Simulation summary

Formula  Symmetry  System  Functional  Remark  Result  experiment
BeCdHgZnS$_{4}$  Pm, No. 6  -  HSE06  -  lowest zone-center optical phonon frequency (negative if imaginary) 37.74 1/cm  -
W$_{2}$V$_{2}$Ge$_{3}$Si$_{5}$  P4mm, No. 99  -  r2SCAN+rVV10  -  ΔH$_{f}$ -0.22 eV atom⁻¹  -
intermetallic SrMg$_{3}$Cd$_{2}$  P6/mmm, No. 191  -  PBEsol  -  theoretical energy band gap 0.00 eV  -
alpha-Sr$_{2}$CrO$_{4}$  -  -  MVS  -  electronic DOS in a window of about ±0.2 eV centered on the Fermi energy 0.390 states/eV per atom; spin polarisation in the vicinity of the Fermi level 100 %; largest on-site spin moment 2.015 μB  -
intermetallic TiZr$_{4}$  I4/m, No. 87  -  HSE06  -  cell volume per atom 22.1 Å^3/atom  -
MgRuAl  Pmmm  -  PBEsol+DMFT  -  largest paramagnetic-state d-shell local moment at long times 0.221 μB; maximum instantaneous local moment of a d shell 1.343 μB; m*/m$_{band}$ 1.367  -
ZrPtNiCu  Pmmm  -  PBEsol  -  ΔH$_{f}$ -0.47 eV atom⁻¹  -
KBrCl2  R-3m  -  PBEsol  -  ΔH$_{f}$ -1.11 eV atom⁻¹  -
L10 VPt  -  -2% strain applied along the [001] axis  PET-OMat-S (machine-learned potential)  -  cell volume per atom 14.1 Å^3/atom  unstrained VPt (P4/mmm): volume = 14.08 Å³/atom (diffraction)
4H-SnS2  P63mc  -  optB88-vdW  without LO-TO splitting  highest optical phonon frequency at Γ 334 1/cm  SnS2 (P-3m1): highest zone-centre phonon = 339 cm⁻¹ (single crystal, room-temperature far-infrared reflectivity)
Ca$_{2}$SnO$_{4}$ (calcium tin oxide)  Pbam, No. 55  +1.5% equibiaxial strain in (001)  PET-MAD-S 1.6 (machine-learned potential)  -  E$_{strained}$ − E$_{unstrained}$ 4.591 meV/atom; avg. in-plane stress (+ = tension) 3.699 GPa  -
Sr$_{2}$PdO$_{3}$ (strontium palladium oxide)  Immm, No. 71  -  PBEsol  -  maximum zone-centre phonon frequency ω$_{max}$ of the modelled cell 737.7 1/cm  -